Computed values

Rb₃NbPo₂Se₂ [Fmm2] by r2SCAN shifted to the HSE06 gap+SOC -> calculated onset above band gap 0.03 eV, onset of direct absorption at 10 per μm 2.16 eV, direct absorption at 589 nm 9.0 per μm, efficiency of an ideal solar cell 0.5 μm thick by direct absorption 30.4 %
NaTl₅I₆ [C2/m] by r2SCAN+rVV10 -> distance to the next valence band 0.08 eV
Rb3Hg2MnCl9 [P-3m1] by r2SCAN+U+rVV10 -> mean Bader charge (Rb) 0.89 e, mean Bader charge (Hg) 0.97 e, mean Bader charge (Mn) 1.47 e, mean Bader charge (Cl) -0.68 e
Ti₃Ni₄Bi₂Sb₂ [I-42m] by r2SCAN -> gap slope with pressure 1.7 meV/GPa, calculated gap slope with log volume -0.20 eV, calculated least direct gap slope with log volume -1.16 eV, hydrostatic bulk modulus 117 GPa
VMo2Te6 [C2/m] by r2SCAN+rVV10 -> largest spin moment within a sphere 1.90 μB
La₄NiGa [C2/c] by r2SCAN -> colour CIELAB (L*) 83, colour CIELAB (a*) -1, colour CIELAB (b*) 4, colour CIELAB (C*) 4
ordered Ba₀.₅Ca₀.₅O₂ [P-1] by r2SCAN -> electron mass (at 17° from [110]) 0.33 m_e, electron mass (at 6° from [1−11]) 1.0 m_e, electron mass (at 20° from [1−1−1]) 2.5 m_e
CeSmN2 [R-3m] by r2SCAN -> electrons per atom (filled shells, N 2p) 4.0, band centre from the Fermi level (filled shells, N 2p) -2.83 eV
BaCuSbTe3 [P21/m] by r2SCAN+rVV10 -> volume 32 Å³/atom
La₃Ni₂Ge₄ [C2/m] by r2SCAN -> mean Bader charge (La) 1.54 e, mean Bader charge (Ni) -0.60 e, mean Bader charge (Ge) -0.85 e
Sb₂Te₂Se [Pnma] by r2SCAN+rVV10 -> calculated least direct gap 0.42 eV, calculated band gap with spin-orbit coupling 0.32 eV [measured: Sb2Te2Se (alloy, R-3m): band gap = 0.42 eV (98 K, FTIR), band gap = 0.38 eV (4.2 K, infrared transmission)]
Ti6Ga3Al [P21/m] by r2SCAN -> electrons per atom (filled shells, Al 3p) 2.5, band centre from the Fermi level (filled shells, Al 3p) -2.71 eV
Ba₂CrTaS₆ [R-3m] by r2SCAN -> distance to the next valence band of its spin 0.15 eV
Ba₈Mn₈O₂₁ [Pm] by r2SCAN+U shifted to the HSE06 gap -> refractive index at 589 nm (at 28° from c) 2.30, refractive index at 589 nm (at 28° from a) 2.33, refractive index at 589 nm (along b) 2.40
Fr₂TeO₂F₄ [C2/m] by r2SCAN -> volume 21 Å³/atom
Y₇OsBr₁₂ [R-3], 189Os Mössbauer spectrum by r2SCAN+rVV10 -> isomer shift against a source of ¹⁸⁹Ir (Os) -2.99 mm/s